Computed values

Formula & Space group & Case & Functional & Remark & Result & observed \\
\hline
niobium nitride Nb4N5 & I4/m & - & DFT-PBE & - & electronic density of states near the Fermi level (within about 0.2 eV) 0.215 states/eV per atom & - \\
W2Mo2Se7Te & Pm & biaxial ε_∥ = -1.5%, (100) plane & HSE06@PBE & - & calculated minimum direct band gap 1.574 eV & - \\
In2Ga3Al3N8 & Pm & +3.38% shear strain between [001] and [010] & DFT-PBE & - & energy difference ΔE with respect to the unstrained lattice 3.246 meV per atom; stress in shear 2.494 GPa & - \\
FeCoNi2 & F-43m & - & DFT-PBEsol & - & electronic density of states near the Fermi level (within about 0.2 eV) 1.094 states/eV per atom; average v_F 2.284 10⁵ m/s; spin polarization P close to the Fermi level -65.67 %; maximum atom-resolved spin moment 2.632 μ_B & - \\
iron cobalt platinum boride FeCo2PtB4 & Pm & - & DFT-PBEsol & - & atomic volume 8.3 Å^3/atom & - \\
In3PAsSb & Imm2 & - & PET-OMAD-S+D3(BJ) (machine-learned potential) & - & atomic volume 28.3 Å^3/atom & - \\
quadruple perovskite calcium copper ruthenate & - & - & LDA+U & - & net magnetization 0.02 μB per atom & - \\
ErNi4Ag & F-43m & - & MACE-MPA-0 (machine-learned potential) & - & lowest ω_opt(Γ) (< 0 if imaginary) 116.9 cm⁻¹ & - \\
ThGeTe & I4/mmm & - & DFT-PBEsol & doubtful & electronic density of states near the Fermi level (within about 0.2 eV) 0.162 states/eV per atom & - \\
indium gallium oxide InGaO3 & Cm & - & DFT-PBEsol & - & atomic volume 12.1 Å^3/atom & InGaO3 (P63/mmc): volume = 11.42 Å³/atom (diffraction) \\
ordered Al1.5Ga0.5S3 & R3 & +2.25% uniaxial deformation along [0001] & WC & - & atomic volume 17.9 Å^3/atom & - \\
Mg3Li2Au intermetallic & P-3m1 & biaxial ε_∥ = +1.5%, (10-10) plane & PET-OMat-S (machine-learned potential) & - & atomic volume 18.6 Å^3/atom & - \\